| formula | space group | case | method | remark | result | measured |
|---|---|---|---|---|---|---|
| ordered In0.75Ga0.25P | No. 215 | - | HSE06@PBE | - | calculated smallest direct gap 1.558 eV | In0.75Ga0.25P (P63mc): band gap = 1.6 eV (nanostructure, 10 K, photoluminescence assigned to band-to-band emission) |
| Cd4HgSSe4 | No. 160 | - | DFT (PBEsol) | doubtful: the gap is so narrow that the bands may be crossed or inverted | calculated smallest direct gap 0.027 eV | - |
| NiPSe3 | No. 146 | under biaxial strain of +1.5% in the (0001) plane | TASK | - | largest spin moment on one atom 1.404 μB | - |
| WMo3S3Se5 | No. 156 | +2.4% equibiaxial strain in (0001), other strain components zero | PBE+D3(BJ) | - | hole mass (harmonic mean over directions) 0.835 m_e; energy relative to the unstrained cell 15.62 meV/atom; mean in-plane stress, positive in tension 5.457 GPa | - |
| ZnSiBi2 | No. 156 | - | PET-MAD-S 1.6 (machine-learned potential) | - | elastic constant C44 16.74 GPa; Poisson's ratio (Hill average) 0.305; longitudinal speed of sound in a polycrystal 3.135 km/s; transverse speed of sound in a polycrystal 1.660 km/s; elastic Debye temperature 175.7 K | - |
| orthorhombic CaTiO3 | Pnma | -1% uniaxial strain along [001] | PET-MAD-S 1.6 (machine-learned potential) | - | energy relative to the unstrained cell 0.812 meV/atom; uniaxial stress, positive in tension -2.379 GPa | - |
| FeAu2Ni | No. 123 | - | DFT (PBE) | not the ground state | energy of formation 0.1 eV/atom | - |
| Fe2Pd3Ag3 | P4mm | - | DFT (PBE) | - | net moment 0.9 μB/atom | - |